How well do first-principles methods describe nickelbischofite (NiCl2·6H2O)?

### Formation energy
| source | value | notes |
|---|---|---|
| r²SCAN+U+rVV10 | -1.099 eV/atom | calculated |
| expt. | -502.67 kcal/mol for NiCl2(H2O)6, or -1.038 eV/atom | formation enthalpy, 298.15 K |
| expt. | -505.8 kcal/mol for NiCl2(H2O)6, or -1.044 eV/atom | formation enthalpy, 298 K |
| expt. | -2109 kJ/mol for NiCl2(H2O)6, or -1.041 eV/atom | formation enthalpy, monoclinic, 298 K |

### Volume
| source | value | notes |
|---|---|---|
| r²SCAN+U+rVV10 | 9.08 Å³/atom | calculated |
| expt. | 9.55 Å³/atom | diffraction |
| expt. | 9.53 Å³/atom | 100 K, diffraction |
| expt. | 9.38 Å³/atom | 4 K, diffraction |

### Néel temperature
| source | value | notes |
|---|---|---|
| r²SCAN+U+rVV10 | 4.1 K | calculated |
| expt. | 5.34 K | heat capacity anomaly |